DFT results

Crystal, Symmetry, System, Method, Remark, Result, observed
orthorhombic Na3VSe4, Imm2, lattice parameters set to Ag3VSe4 values, BEEF-vdW, -, maximum atom-resolved spin moment 0.151 μB, -
monoclinic NpSi2, C2/c, "(001) biaxial strain, ε = +3%", HSE06, doubtful: the result may have an error that comes from the set-up or the analysis, maximum atom-resolved spin moment 3.645 μB, -
rhombohedral MoAsF6, R-3, -, HSE06, -, maximum atom-resolved spin moment 2.625 μB; 50th-percentile optical transition energy 10.08 eV, -
rhombohedral Ba2LaRuO6, R-3, +1% uniaxial deformation along [0001], MGGAC, -, maximum atom-resolved spin moment 2.242 μB, "unstrained Ba2LaRuO6 (P-1): ordered moment = 1.96 μB (powder, for Ru, neutron diffraction)"
monoclinic C16H28CuN2O2, C2/c, "(100) biaxial strain, ε = -2.25%", LDA+U, -, maximum atom-resolved spin moment 0.589 μB, -
hexagonal UNiSb, P6_3/mmc, -, PBEsol+SOC, -, maximum atom-resolved spin moment 1.622 μB; maximum magnitude of the site-projected orbital moment 0.470 μB, -
MnC18N5H16O4, P-1, +4.5% uniaxial strain along [001], mBEEF, -, maximum atom-resolved spin moment 3.673 μB, -
hexagonal MnI3, P6_3/mcm, -, HSE06, -, maximum atom-resolved spin moment 4.266 μB, -
rhombohedral TlAgMnSnCl6, R3, lattice parameters set to TlAgMnSnBr6 values, r2SCAN, -, maximum atom-resolved spin moment 4.540 μB; 50th-percentile optical transition energy 6.795 eV, -
Co2SbPO6, Cmcm, -, r2SCAN, not the ground state, maximum atom-resolved spin moment 2.704 μB, -
rhombohedral CrNiF6, R-3, -, GAM, -, maximum atom-resolved spin moment 2.332 μB, -
cubic Cs2KTbCl6, Fm-3m, -, TASK, -, maximum atom-resolved spin moment 5.819 μB, -
tetragonal Ba2VInAl2S8, P-42m, lattice parameters set to Sr2VInAl2S8 values, B1WC, -, maximum atom-resolved spin moment 1.867 μB, -
Cs2NpCl6, Fm-3m, -, PBEsol+SOC, -, maximum atom-resolved spin moment 2.744 μB; maximum magnitude of the site-projected orbital moment 3.874 μB, -
orthorhombic K2Pd2CoS4, Fmmm, magnetic moments reversed on every other (100) plane, OFR2, -, maximum atom-resolved spin moment 0.992 μB, -
WMo2VSe8, P3m1, -, vdW-DF2, -, maximum atom-resolved spin moment 1.016 μB, -
antifluorite K2ReCl6, Fm-3m, -, r2SCAN, not the ground state, maximum atom-resolved spin moment 2.487 μB, "ordered moment = 2.6 μB (for Re, neutron diffraction)"
NdAlH6, R-3m, -, HSEsol, not the ground state, maximum atom-resolved spin moment 2.856 μB, -
cubic TiAl3N4, Pm-3m, lattice parameters set to Al3InN4 values, HSEsol, -, maximum atom-resolved spin moment 0.669 μB, -
Mo4ReS9Te, Cm, -0.8% biaxial strain in the (001) plane, HSE06+D3(BJ), "doubtful: the cells may be in different spin or electronic states, so their differences needn't come from the stated change", maximum atom-resolved spin moment 0.626 μB, -
C10H6Cl2CuI4N2, P-1, -, vdW-DF2, -, maximum atom-resolved spin moment 0.489 μB, -
BaVCl6, R-3, -, LDA, -, maximum atom-resolved spin moment 1.048 μB, -
monoclinic BaLaFeSnO6, Pc, magnetic moments reversed on every other (001) plane, PBEsol, -, maximum atom-resolved spin moment 3.800 μB; relative energy vs. the run started from ferromagnetic order -73.86 meV per Fe atom, -
cubic BaSrScFeO6, F-43m, lattice parameters set to BaSrLaFeO6 values, PBEsol, -, maximum atom-resolved spin moment 2.346 μB, -